Computed values

In experiments on SiO2 (P3221), the volume is 12.58 Å³/atom (diffraction). Calculations on alpha-quartz SiO2 (P3221) with PBEsol yield a V/N of 13 Å³/atom.